Simulation summary

* NaTlZn2F6 (space group Pmm2): SevenNet-0 (machine-learned potential) volume per atom 14 Å3/atom
* Pb6HgZnTe8 (space group P2/m): GFN1-xTB (tight binding) volume per atom 29 Å3/atom
* TaNBr (space group Cmmm), at 6 GPa: CHGNet 0.3.0 (machine-learned potential) (remark: doubtful: it relaxed to a cell whose proportions differ from the given one's by over 8%) volume per atom 17 Å3/atom
* Cs2NaYCl6 (space group P4/mmm), 67% unlike-species pairs, P4/mmm ordering: r²SCAN volume per atom 31 Å3/atom [experiment: Cs2NaYCl6 (Fm-3m): volume = 30.97 Å³/atom (diffraction)]
* TiF (space group P6_3mc), 10 GPa: LDA volume per atom 11 Å3/atom
* face-centered cubic Cu: PBE volume per atom 12 Å3/atom [experiment: volume = 11.60 Å³/atom (diffraction)]
* HfWO5 (space group Pm), +0.75% uniaxial strain along [100]: PBE volume per atom 14 Å3/atom
* Bi-II: SevenNet-l3i5 (machine-learned potential) volume per atom 34 Å3/atom [experiment: Bi (R-3m): volume = 35.38 Å³/atom (diffraction)]
* InBN2 (space group P-6m2): LDA volume per atom 14 Å3/atom
* rutile TiO2, -2% biaxial strain parallel to (001): Buckingham (force field) volume per atom 10 Å3/atom [experiment: unstrained TiO2 (P42/mnm): volume = 10.41 Å³/atom (diffraction)]
* RbMg2AsSe (space group I-4m2), -1.5% biaxial strain parallel to (001): PBEsol+D3 volume per atom 31 Å3/atom
* rhombohedral Ni3Se2 (space group R32), -0.5% biaxial strain parallel to (0001): LDA volume per atom 14 Å3/atom [experiment: unstrained Ni3Se2 (R32): volume = 15.21 Å³/atom (diffraction)]